DFT results

crystal  space group  case  functional  remark  result  experiment
Ca2V3O8  #12  -  r²SCAN+U with independent particles and r²SCAN+U's gap, where absorption reaches 1 per μm  by direct transitions alone, 0.45 eV above the indirect gap  photon energy at which the absorption coefficient reaches 1 μm⁻¹ 1.41 eV  -
LaPdIn5  #123  -  r²SCAN+rVV10  -  B_0 70 GPa  -
α-tungsten monoboride  #141  wavelength: 633, thickness: 10  r²SCAN, from the optical spectrum  -  free-carrier plasma energy 5.91 eV  -
AuPb3  #221  -  r²SCAN  -  atomic volume 27.1 Å³/atom  AuPb3 (I-42m): volume 26.27 Å³/atom (diffraction)
BaSr2Zn4  #71  -  r²SCAN  -  atomic volume 30.1 Å³/atom  -
AgZnGaTe3  Cm  -  Boltzmann equation in r²SCAN  -  fraction of the phonon thermal conductivity carried by interband tunneling at 300 K (r2SCAN BTE) 2.07 %; maximum-to-minimum directional phonon thermal conductivity ratio at 300 K from the r²SCAN functional 1.31; smallest principal value of the lattice thermal conductivity tensor at 300 K calculated with the r²SCAN functional 2.71 W/m-K; mean fractional phonon linewidth ⟨Γ/ω⟩ at T = 300 K from r²SCAN 2.1 %; average lattice thermal conductivity at 300 K from the Boltzmann transport equation with r2SCAN 3.08 W/m-K  -
Zn5Se4S  #82  -  r²SCAN+rVV10 with the gap of HSE06, with independent particles  -  highest principal refractive index n_max (λ → ∞) 2.43; E_0 (Wemple-DiDomenico model) 6.2 eV  -
YAgSn  #186  -  PBEsol  -  minimum eigenvalue of the electron-phonon resistivity tensor ρ_e-ph at 300 K 20.94 micro-ohm cm; maximum-to-minimum directional resistivity ratio 2.79; phonon-limited electrical resistivity at 77 K from the Ziman formula 4.93 micro-ohm cm; temperature coefficient of resistivity (TCR) due to electron-phonon scattering at 300 K 0.351 % per K; Drude relaxation time at 300 K 43.5 fs; Drude plasma frequency ω_p from PBEsol 2.05 eV  -
CdAlSbTe  #31  -  HSE06  -  static relative permittivity 11.0  -
zinc-blende beryllium polonide  #216  -  a fit to the RPA's screening (on r²SCAN's bands)  -  range-separation parameter μ 1.17 Å⁻¹  -
Sc6MgNi2  Immm  -  r²SCAN  -  ω_p,mid/ω_p,max (principal values) 0.78; solar absorptance α_s (flat surface) 42 %; luminous transmittance in daylight (10 nm film) 30 %; plasmonic quality factor −ε_1/ε_2 at 250 nm 0.236; power reflection coefficient at 250 nm 38 %; absolute reflectance anisotropy between polarizations at 250 nm 10 points  -
zinc aluminate spinel  -  -  r²SCANh  -  optical permittivity ε_opt 3.13; min ω_opt(Γ) 197 cm^-1; highest phonon frequency at Γ with the non-analytical term correction 844 cm^-1  -
Be2GeSiP4  #82  -  HSE06  -  atomic volume 17.0 Å³/atom  -
chalcopyrite LiGaTe2  I-42d  -  HSE06 with spin-orbit coupling  -  calculated band-gap energy 2.21 eV  band gap 2.31 eV (chalcopyrite)
beta-V3S  -  -  r²SCAN  -  majority-minus-minority spin polarisation of the current 0.00 %; lowest intraband plasma frequency over all polarization directions 1.80 eV; largest principal value of the plasma frequency tensor 1.99 eV; ρ × λ 25.9 10⁻¹⁶ Ω m²; resistivity–mean free path product along the most favorable axis 25.1 10⁻¹⁶ Ω m²; worst-axis ρλ product 26.3 10⁻¹⁶ Ω m²  -
L12 MgAg3  Pm-3m  -  r²SCAN  -  net magnetization 0.00 μB/atom  -